Simulation summary

Task: estimate the GW (G0W0@PBE) result for ordered In0.5Al0.5YN2 in P3m1, No. 156.
Answer: calculated energy gap 1.84 eV

Task: estimate the PBE0@PBE result for Ga2Al4AsPSb4 in P3m1 (-2.4% biaxial strain in the (0001) plane, other dimensions held).
Answer: calculated energy gap 1.49 eV

Task: estimate the AM05 result for HfSi in Cmmm.
Answer: electronic density of states near the Fermi level (within about 0.2 eV) 0.408 states/eV per atom

Task: estimate the PET-OMat-S+D3(BJ) (machine-learned potential) result for ordered HgS0.5Se0.5 in P3m1, No. 156.
Answer: lowest Γ-point phonon frequency excluding acoustic modes (imaginary reported as negative) 16.19 cm⁻¹

Q: What does PET-OMat-S+D3(BJ) (machine-learned potential) give for γ-triphosphorus pentanitride in Imm2, No. 44 ((001) plane strained biaxially by -3.6%)?
A: The mean atomic volume is 8.7 Å³/atom.
Experiment gives unstrained P3N5 (Imm2) a volume of 9.25 Å³/atom (diffraction).

Task: estimate the GGA-PBEsol result for wurtzite zinc sulfide.
Answer: static dielectric constant 8.8
As measured, ZnS (F-43m) has a static permittivity of 8.9 (300 K, oscillator fit to infrared reflectivity).

Task: estimate the GGA-PBE result for BaPbSn2O6 in P42/mcm.
Answer: conduction-band effective mass 0.49 m_e

Q: What does GW (G0W0@PBE) give for rhombohedral tungsten disulfide?
A: The calculated energy gap is 1.37 eV.
In the lab, it shows an optical gap of 2.07 eV (3R).

Task: estimate the optB88-vdW result for ordered Mo2Se0.5S0.5 in P-3m1, No. 164.
Answer: calculated energy gap 0.00 eV

Task: estimate the PBE0@PBE result for diopside (CaMgSi2O6) in C2/c (-0.75% uniaxial strain along [010]).
Answer: calculated energy gap 7.56 eV

Q: What does PBE0@PBE give for a sheet of PtPdS4?
A: The calculated minimum direct band gap is 2.665 eV.

Task: estimate the GFN1-xTB (tight binding) result for Mo3ReS8 in Pmm2 (+1.5% uniaxial strain along [010]) (remark: doubtful: it relaxed to a cell whose proportions differ from the given one's by over 8%).
Answer: electronic density of states near the Fermi level (within about 0.4 eV) 0.229 states/eV per atom, strain energy per atom 0.886 meV atom⁻¹ and uniaxial stress σ (positive in tension) 1.049 GPa